Calculated properties

BaPt3O6 in No. 65 by DFT-PBEsol -> density of states N(E) averaged over approximately EF ± 0.2 eV 0.283 states/eV per atom, shear modulus (VRH average) 51.30 GPa, Hill Young's modulus EH 141.0 GPa, Poisson's ratio (Hill) 0.374, longitudinal wave speed cL in a polycrystal 4.915 km/s, polycrystalline shear wave velocity 2.202 km/s
hexagonal triberyllium dinitride, +1.2% biaxial strain parallel to (0001) by RS-DDH -> theoretical Eg (direct) 6.643 eV [expt.: Be3N2 (Ia-3): band gap = 3.8 eV (film, ellipsometry)]
Ge2SnS2Se in No. 156 by DFT-PBEsol -> average volume per atom 21.6 A^3/atom
ordered Cd0.75Hg0.25TlCl in No. 121, (001) in-plane biaxial strain of +2.4%, no out-of-plane cell relaxation by DFT-HSE06 -> energy relative to the unstrained structure 4.826 meV atom⁻¹, average in-plane stress (tensile positive) 0.967 GPa
Sn3MgO4 in No. 38, applied [010]–[100] shear of +1.5% by r2SCAN+rVV10 -> energy relative to the unstrained structure 1.116 meV atom⁻¹, stress in shear 1.395 GPa
GaAlBSb3 in No. 44 by DFT-PBEsol -> shear modulus (VRH average) 35.92 GPa, Hill Young's modulus EH 90.80 GPa, Poisson's ratio (Hill) 0.264, hardness (Vickers, empirical estimate) 5.424 GPa, longitudinal wave speed cL in a polycrystal 4.615 km/s, polycrystalline shear wave velocity 2.614 km/s
Ti2HfNbRu4 in No. 123 by DFT-PBEsol -> average volume per atom 15.1 A^3/atom
SrMg7O8 in P3m1 by r2SCAN+D3(BJ) -> electron band mass 0.37 m_e
Sc4Mn5RuSn2 in C2/m by HISS -> theoretical bandgap 0.00 eV
AgHg2GaSe2S2 in No. 8 by DFT-HSE06 -> average volume per atom 25.9 A^3/atom
ilmenite-type magnesium metagermanate, uniaxial [0001] strain of -1% by WC -> average volume per atom 10.0 A^3/atom [expt.: unstrained MgGeO3 (R-3): volume = 9.67 Å³/atom (diffraction)]
Nb3Fe2Pd in No. 123 by GAM -> theoretical bandgap 0.00 eV
Ag (metallic silver) in No. 225, +1.5% biaxial strain parallel to (111) by optB86b-vdW -> density of states N(E) averaged over approximately EF ± 0.2 eV 0.270 states/eV per atom, Fermi-surface average of vF 14.08 10⁵ m/s, isotropically averaged Drude plasma energy 9.087 eV, intraband plasma energy for polarisation parallel to the basal plane 9.054 eV, c-axis Drude plasma frequency 9.152 eV, product of resistivity and electron mean free path, averaged over directions 8.545 10⁻¹⁶ Ω m² [expt.: unstrained Ag (Fm-3m): plasma energy = 9.2 eV (optical constants), plasma energy = 9.02 eV (Drude fit to optical data), plasma energy = 8.88 eV (Drude fit to reflectance)]
TiTe2 (titanium(IV) telluride) in No. 227 by PET-OMAD-S (machine-learned potential) -> shear modulus (VRH average) 18.73 GPa, Hill Young's modulus EH 49.03 GPa, single-crystal elastic constant C11 65.01 GPa, single-crystal elastic constant C12 31.62 GPa, single-crystal elastic constant C44 20.23 GPa, Poisson's ratio (Hill) 0.309
AsCl2Br in No. 1 by DFT (LDA) (remark: without LO-TO splitting) -> highest Γ-point phonon frequency 335 cm-1
Ni2CuIn4 in No. 139 by DFT-PBEsol -> ρ(300 K) 11.8 μΩ·cm
CaCd2ZnTe4 in No. 82 by DFT-r2SCAN -> directionally averaged hole effective mass (harmonic mean) 0.448 m_e
Pd4AuSn in C2 by DFT-r2SCAN -> volumetric mass density 12.73 g/cm^3, avg. NN distance rNN 2.792 Å, lattice parameter along the a axis 8.427 Å, unit-cell parameter b 4.862 Å, c-axis lattice parameter 5.599 Å, lattice parameter β (conventional cell) 122.5 degrees
WNbS2Te2 in No. 8 by DFT (LDA) -> density of states N(E) averaged over approximately EF ± 0.4 eV 0.462 states/eV per atom
Rh3PtGa2 in P2/m by MACE-MPA-0 (machine-learned potential) -> E_form -0.47 eV/atom
Nb4VN5 in No. 38 by DFT-PBEsol -> bulk elastic modulus 336 GPa
MgTeSe4 in No. 13 by DFT-PBEsol -> bulk elastic modulus 40 GPa
Li2CoSnS4 in No. 121 by AM05 (remark: doubtful: it includes the strain energy of another functional's geometry) -> E_form -0.61 eV/atom
MgAgAlTe3 in No. 8 by SCAN -> directionally averaged hole effective mass (harmonic mean) 0.647 m_e
NiAgIn4 in P4/mmm, at 3 GPa by HISS -> theoretical bandgap 0.00 eV
BeCd3S4 in No. 215 by DD-RSH-CAM -> theoretical bandgap 3.24 eV
Ni5SiAs in No. 123, uniaxial [001] strain of +0.5% by DFT-r2SCAN (remark: without LO-TO splitting) -> highest Γ-point phonon frequency 328 cm-1
Se (elemental selenium) in No. 12, under an applied pressure of 3 GPa by PET-OMat-S+D3(BJ) (machine-learned potential) (remark: without LO-TO splitting) -> highest Γ-point phonon frequency 347 cm-1 [expt.: Se (trigonal, P3121) at ambient pressure: highest zone-centre phonon = 237 cm⁻¹ (A1 mode, Raman scattering)]
VRh in Cmmm, +1.6% uniaxial strain along [001], other dimensions held by DFT-r2SCAN -> avg. NN distance rNN 2.485 Å, minimum first-shell distance around V 2.331 Å, longest V bond length in the first coordination shell 2.832 Å
LaHgHfSb3 in No. 11 by DFT-HSE06 -> average volume per atom 27.3 A^3/atom
SC16 GaAs in Pa-3, +2% uniaxial strain along [001] by SevenNet-l3i5 (machine-learned potential) -> energy relative to the unstrained structure 2.002 meV atom⁻¹, uniaxial tensile stress (negative in compression) 1.471 GPa
Ag10InSn in No. 12, -1.5% biaxial strain parallel to (001) by DFT-r2SCAN -> density of states N(E) averaged over approximately EF ± 0.4 eV 0.279 states/eV per atom, average in-plane stress (tensile positive) -0.835 GPa